Compound & Space group & Case & Method & Result & expt. \\
\hline
ScInTe$_2$ & R$\bar{3}$m, no. 166 & compare: mixture & PBEsol & volume in PBEsol 29.01 Å³ per atom; formation energy in PBEsol -0.838 eV per atom & - \\
Ca3MnN3 & P63/m & compare: structure & PBEsol & volume in PBEsol 15.49 Å³ per atom; formation energy in PBEsol -0.947 eV per atom; largest moment on an atom in PBEsol 1.10 μB & - \\
CaTaN$_2$ & Fd$\bar{3}$m, no. 227 & compare: mixture & PBEsol & volume in PBEsol 11.78 Å³ per atom; formation energy in PBEsol -1.376 eV per atom & CaTaN2 (R-3m): formation enthalpy = -643.7 kJ/mol (powder, high-temperature oxide melt drop solution calorimetry) \\
Na$_2$Si(PO$_4$)$_2$ & P$\bar{3}$, no. 147 & compare: mixture & PBEsol & volume in PBEsol 11.86 Å³ per atom; formation energy in PBEsol -2.396 eV per atom & - \\
Nb10ZnAl4 & P42/mnm & compare: mixture & PBEsol & volume in PBEsol 16.58 Å³ per atom; formation energy in PBEsol -0.269 eV per atom & - \\
K$_2$HgSnS$_4$ & I$\bar{4}$2m, no. 121 & compare: mixture & PBEsol & volume in PBEsol 25.06 Å³ per atom; formation energy in PBEsol -0.751 eV per atom & - \\
Hf5Ti2N8 & Immm & compare: mixture & PBEsol & volume in PBEsol 11.38 Å³ per atom; formation energy in PBEsol -1.817 eV per atom & - \\
BaCu$_4$Ag & Cmmm, no. 65 & compare: mixture & PBEsol & volume in PBEsol 17.17 Å³ per atom; formation energy in PBEsol 0.000 eV per atom & - \\
BaAu$_5$ & P6/mmm, no. 191 & compare: mixture & PBEsol & volume in PBEsol 21.38 Å³ per atom; formation energy in PBEsol -0.438 eV per atom & volume = 21.23 Å³/atom (diffraction) \\
Zr9N11 & P2/m & compare: mixture & PBEsol & volume in PBEsol 13.79 Å³ per atom; formation energy in PBEsol -1.671 eV per atom & - \\
Zr$_2$MoAl$_3$ & P6$_3$/mmc, no. 194 & compare: mixture & PBEsol & volume in PBEsol 17.57 Å³ per atom; formation energy in PBEsol -0.398 eV per atom; largest moment on an atom in PBEsol 0.00 μB & - \\
TiNb$_{10}$VB$_{24}$ & P$\bar{6}$m2, no. 187 & compare: mixture & PBEsol & volume in PBEsol 8.93 Å³ per atom; formation energy in PBEsol -0.813 eV per atom; largest moment on an atom in PBEsol 0.00 μB & - \\